Computed values

With the Boltzmann equation for a metal (on r2SCAN's electron-phonon coupling, with PBEsol's spin-orbit correction), we obtain for cubic Sc₂NiPt (No. 225) (spin-orbit: if heavy) a phonon-limited resistivity at 300 K of 17.40 μΩ cm, a phonon-limited resistivity at 300 K along the best direction in r2SCAN, with any correction for spin-orbit coupling of 17.40 μΩ cm, a ratio of the highest to the lowest resistivity by direction in r2SCAN, with any correction for spin-orbit coupling of 1.00, a mean free path of electrons at 300 K in r2SCAN, with any correction for spin-orbit coupling of 5.8 nm, a Drude lifetime of the electrons at 300 K in r2SCAN, with any correction for spin-orbit coupling of 9.0 fs and a resistivity at 300 K of a square wire 8 nm wide in r2SCAN, with any correction for spin-orbit coupling of 24.4 μΩ cm. Calculations on tetragonal La₄ON₂ (No. 139) (spin-orbit: if heavy) with phonons alone in r2SCAN, at 300 K yield a phonon-limited resistivity at 300 K of 38.76 μΩ cm and a mean free path of electrons at 300 K in r2SCAN, with any correction for spin-orbit coupling of 4.2 nm. With phonons alone in r2SCAN, at 300 K, we obtain for Mg2ZnAl3 (P63/mmc) (spin-orbit: if heavy) a phonon-limited resistivity at 300 K of 10.78 μΩ cm and a mean free path of electrons at 300 K in r2SCAN, with any correction for spin-orbit coupling of 10.0 nm. With phonons alone in r2SCAN, at 300 K, we obtain for monoclinic Y₃P₂Se (No. 12) (spin-orbit: if heavy) a phonon-limited resistivity at 300 K of 15.67 μΩ cm and a mean free path of electrons at 300 K in r2SCAN, with any correction for spin-orbit coupling of 13.9 nm. Calculations on hexagonal LiAgGa (No. 187) (spin-orbit: if heavy) with phonons alone in r2SCAN, at 300 K yield a phonon-limited resistivity at 300 K of 14.63 μΩ cm and a mean free path of electrons at 300 K in r2SCAN, with any correction for spin-orbit coupling of 8.4 nm. Calculations on Fe3Si (Fm-3m) with phonons alone in PBEsol, with the spins held in order, at 300 K yield a phonon-limited resistivity at 300 K of 25.52 μΩ cm and a phonon-limited mean free path of electrons at 300 K of 4.9 nm. Experiment gives it a resistivity of 130 μΩ cm (BiF3 type (D03)). Calculations on monoclinic ScFe₁₀Si₂ (No. 12) with phonons alone in PBEsol, with the spins held in order, at 300 K yield a phonon-limited resistivity at 300 K of 87.20 μΩ cm and a phonon-limited mean free path of electrons at 300 K of 2.7 nm. With the Boltzmann equation for a metal (on r2SCAN's electron-phonon coupling, with PBEsol's spin-orbit correction), we obtain for NaCl-type HfC (spin-orbit: if heavy) a phonon-limited resistivity at 300 K of 14.88 μΩ cm, a phonon-limited resistivity at 300 K along the best direction in r2SCAN, with any correction for spin-orbit coupling of 14.88 μΩ cm, a ratio of the highest to the lowest resistivity by direction in r2SCAN, with any correction for spin-orbit coupling of 1.00, a mean free path of electrons at 300 K in r2SCAN, with any correction for spin-orbit coupling of 25.3 nm and a Drude lifetime of the electrons at 300 K in r2SCAN, with any correction for spin-orbit coupling of 28.8 fs. Experiment gives it a resistivity of 40 μΩ cm (cubic, 293 K). With phonons alone in PBEsol, with the spins held in order, at 300 K, we obtain for B2 FeCo (No. 221) a phonon-limited resistivity at 300 K of 2.45 μΩ cm and a phonon-limited mean free path of electrons at 300 K of 59.9 nm. Measurements on FeCo (phase not stated) find a resistivity of 7 μΩ cm (298 K). With phonons alone in r2SCAN, at 300 K, we obtain for tetragonal Y₂InGa₂ (No. 127) (spin-orbit: if heavy) a phonon-limited resistivity at 300 K of 48.70 μΩ cm and a mean free path of electrons at 300 K in r2SCAN, with any correction for spin-orbit coupling of 4.4 nm. Calculations on hexagonal Sc₃SeS₂ (No. 186) (spin-orbit: if heavy) with phonons alone in r2SCAN, at 300 K yield a phonon-limited resistivity at 300 K of 51.62 μΩ cm and a mean free path of electrons at 300 K in r2SCAN, with any correction for spin-orbit coupling of 3.3 nm. Calculations on orthorhombic Mn₂Pd₅Zn (No. 65) with phonons alone in PBEsol, with the spins held in order, at 300 K yield a phonon-limited resistivity at 300 K of 5.00 μΩ cm and a phonon-limited mean free path of electrons at 300 K of 36.0 nm. Calculations on cubic Ca₃ErPd₄ (No. 229) (spin-orbit: if heavy) with phonons alone in r2SCAN, at 300 K yield a phonon-limited resistivity at 300 K of 8.37 μΩ cm and a mean free path of electrons at 300 K in r2SCAN, with any correction for spin-orbit coupling of 23.9 nm. Calculations on tetragonal TaZnGa₂ (No. 123) (spin-orbit: if heavy) with the Boltzmann equation for a metal (on r2SCAN's electron-phonon coupling, with PBEsol's spin-orbit correction) yield a phonon-limited resistivity at 300 K of 25.47 μΩ cm, a phonon-limited resistivity at 300 K along the best direction in r2SCAN, with any correction for spin-orbit coupling of 24.69 μΩ cm, a ratio of the highest to the lowest resistivity by direction in r2SCAN, with any correction for spin-orbit coupling of 1.05, a mean free path of electrons at 300 K in r2SCAN, with any correction for spin-orbit coupling of 4.0 nm, a Drude lifetime of the electrons at 300 K in r2SCAN, with any correction for spin-orbit coupling of 4.2 fs and a resistivity at 300 K of a square wire 8 nm wide in r2SCAN, with any correction for spin-orbit coupling of 35.2 μΩ cm. Calculations on Heusler Co₂MnGa (No. 225) with phonons alone in PBEsol, with the spins held in order, at 300 K yield a phonon-limited resistivity at 300 K of 28.22 μΩ cm. Measurements on it find a resistivity of 130 μΩ cm (L2_1 full Heusler, single crystal, 290 K, electrical transport). Calculations on MgCoNi (Imma) with phonons alone in PBEsol, with the spins held in order, at 300 K yield a phonon-limited resistivity at 300 K of 12.70 μΩ cm and a phonon-limited mean free path of electrons at 300 K of 11.1 nm. With phonons alone in PBEsol, with the spins held in order, at 300 K, we obtain for TaFePt6 (P4/mmm) a phonon-limited resistivity at 300 K of 20.11 μΩ cm and a phonon-limited mean free path of electrons at 300 K of 10.9 nm. With phonons alone in r2SCAN, at 300 K, we obtain for Sc3AlB4 (P-6m2) (spin-orbit: if heavy) a phonon-limited resistivity at 300 K of 23.11 μΩ cm and a mean free path of electrons at 300 K in r2SCAN, with any correction for spin-orbit coupling of 5.6 nm. With the Boltzmann equation for a metal (on r2SCAN's electron-phonon coupling, with PBEsol's spin-orbit correction), we obtain for trigonal TlSn₂Te₃ (No. 164) (spin-orbit: if heavy) a phonon-limited resistivity at 300 K of 116.08 μΩ cm, a phonon-limited resistivity at 300 K along the best direction in r2SCAN, with any correction for spin-orbit coupling of 101.09 μΩ cm, a ratio of the highest to the lowest resistivity by direction in r2SCAN, with any correction for spin-orbit coupling of 1.24, a mean free path of electrons at 300 K in r2SCAN, with any correction for spin-orbit coupling of 2.4 nm, a Drude lifetime of the electrons at 300 K in r2SCAN, with any correction for spin-orbit coupling of 4.0 fs and a resistivity at 300 K of a square wire 8 nm wide in r2SCAN, with any correction for spin-orbit coupling of 128.7 μΩ cm. With phonons alone in PBEsol, with the spins held in order, at 300 K, we obtain for hexagonal Sc₃Fe₇B₂ (No. 194) a phonon-limited resistivity at 300 K of 49.70 μΩ cm and a phonon-limited mean free path of electrons at 300 K of 3.4 nm. Calculations on monoclinic YFe₁₀Si₂ (No. 12) with phonons alone in PBEsol, with the spins held in order, at 300 K yield a phonon-limited resistivity at 300 K of 85.04 μΩ cm and a phonon-limited mean free path of electrons at 300 K of 2.8 nm. With phonons alone in r2SCAN, at 300 K, we obtain for L12 LaPd₃ (No. 221) (spin-orbit: if heavy) a phonon-limited resistivity at 300 K of 7.87 μΩ cm and a mean free path of electrons at 300 K in r2SCAN, with any correction for spin-orbit coupling of 24.8 nm. Calculations on rhombohedral Ti₂Ta₂C₃ (No. 166) (spin-orbit: if heavy) with the Boltzmann equation for a metal (on r2SCAN's electron-phonon coupling, with PBEsol's spin-orbit correction) yield a phonon-limited resistivity at 300 K of 18.74 μΩ cm, a phonon-limited resistivity at 300 K along the best direction in r2SCAN, with any correction for spin-orbit coupling of 18.05 μΩ cm, a ratio of the highest to the lowest resistivity by direction in r2SCAN, with any correction for spin-orbit coupling of 1.12, a mean free path of electrons at 300 K in r2SCAN, with any correction for spin-orbit coupling of 12.7 nm, a Drude lifetime of the electrons at 300 K in r2SCAN, with any correction for spin-orbit coupling of 20.7 fs and a resistivity at 300 K of a square wire 8 nm wide in r2SCAN, with any correction for spin-orbit coupling of 44.0 μΩ cm. With the Boltzmann equation for a metal (on r2SCAN's electron-phonon coupling, with PBEsol's spin-orbit correction), we obtain for rhombohedral Sn₄SbTe₃ (No. 166) (spin-orbit: if heavy) a phonon-limited resistivity at 300 K of 59.76 μΩ cm, a phonon-limited resistivity at 300 K along the best direction in r2SCAN, with any correction for spin-orbit coupling of 58.61 μΩ cm, a ratio of the highest to the lowest resistivity by direction in r2SCAN, with any correction for spin-orbit coupling of 1.03, a mean free path of electrons at 300 K in r2SCAN, with any correction for spin-orbit coupling of 4.6 nm, a Drude lifetime of the electrons at 300 K in r2SCAN, with any correction for spin-orbit coupling of 5.2 fs and a resistivity at 300 K of a square wire 8 nm wide in r2SCAN, with any correction for spin-orbit coupling of 89.8 μΩ cm. With the Boltzmann equation for a metal (on r2SCAN's electron-phonon coupling, with PBEsol's spin-orbit correction), we obtain for monoclinic Sc₄SbS₂ (No. 12) (spin-orbit: if heavy) a phonon-limited resistivity at 300 K of 62.59 μΩ cm, a phonon-limited resistivity at 300 K along the best direction in r2SCAN, with any correction for spin-orbit coupling of 52.07 μΩ cm, a ratio of the highest to the lowest resistivity by direction in r2SCAN, with any correction for spin-orbit coupling of 1.58, a mean free path of electrons at 300 K in r2SCAN, with any correction for spin-orbit coupling of 4.6 nm, a Drude lifetime of the electrons at 300 K in r2SCAN, with any correction for spin-orbit coupling of 13.3 fs and a resistivity at 300 K of a square wire 8 nm wide in r2SCAN, with any correction for spin-orbit coupling of 81.2 μΩ cm. With phonons alone in PBEsol, with the spins held in order, at 300 K, we obtain for orthorhombic MnPd₃Ge₂ (No. 26) a phonon-limited resistivity at 300 K of 30.94 μΩ cm and a phonon-limited mean free path of electrons at 300 K of 10.6 nm. With phonons alone in r2SCAN, at 300 K, we obtain for YNiGa4 (Cmcm) (spin-orbit: if heavy) a phonon-limited resistivity at 300 K of 21.81 μΩ cm and a mean free path of electrons at 300 K in r2SCAN, with any correction for spin-orbit coupling of 7.8 nm. With phonons alone in r2SCAN, at 300 K, we obtain for rhombohedral Sc₃PdCu₈ (No. 166) (spin-orbit: if heavy) a phonon-limited resistivity at 300 K of 28.84 μΩ cm and a mean free path of electrons at 300 K in r2SCAN, with any correction for spin-orbit coupling of 4.6 nm. With phonons alone in r2SCAN, at 300 K, we obtain for trigonal Zr₃Tc₂Pd (No. 164) (spin-orbit: if heavy) a phonon-limited resistivity at 300 K of 19.76 μΩ cm and a mean free path of electrons at 300 K in r2SCAN, with any correction for spin-orbit coupling of 9.8 nm. Calculations on tetragonal Fe₅Pd (No. 123) with phonons alone in PBEsol, with the spins held in order, at 300 K yield a phonon-limited resistivity at 300 K of 18.59 μΩ cm. With phonons alone in r2SCAN, at 300 K, we obtain for rhombohedral Sc₃Ti₅N₈ (No. 166) (spin-orbit: if heavy) a phonon-limited resistivity at 300 K of 23.23 μΩ cm and a mean free path of electrons at 300 K in r2SCAN, with any correction for spin-orbit coupling of 4.6 nm. Calculations on Ca4RhIn (F-43m) (spin-orbit: if heavy) with phonons alone in r2SCAN, at 300 K yield a phonon-limited resistivity at 300 K of 84.87 μΩ cm and a mean free path of electrons at 300 K in r2SCAN, with any correction for spin-orbit coupling of 4.9 nm.